First-principles data

compound; space group; system; functional; remark; enthalpy of formation [eV atom⁻¹]; measured
In2TeSe; R3m, No. 160; 2D sheet, layer number N = 1; PET-OMAD-S+D3(BJ) (machine-learned potential); -; -0.19; -
In2GaAsP2; Cc; -; r2SCAN+rVV10; -; -0.39; -
zinc-blende BP; F-43m; -; r²SCAN; -; -0.49; formation enthalpy = -0.598 eV per atom (give or take 0.024, from β-rhombohedral boron and white phosphorus, at 298 K, by fluorine combustion calorimetry)
NiCuAl; Cm, No. 8; -; MACE-MPA-0 (machine-learned potential); -; -0.28; -
TiSn2Se6; C2/m, No. 12; 2D sheet, layer number N = 1; SevenNet-l3i5 (machine-learned potential); doubtful: it includes the strain energy of another functional's geometry; -0.60; -
NbSe2; P63/mmc, No. 194; -; PET-OMat-S (machine-learned potential); doubtful: it includes the strain energy of another functional's geometry; -0.82; -
CaZn2AsSb; P3m1; -; MACE-MPA-0 (machine-learned potential); -; -0.54; -
AlTaO4; Cmc21, No. 36; -; LDA; doubtful: it includes the strain energy of another functional's geometry; -3.21; -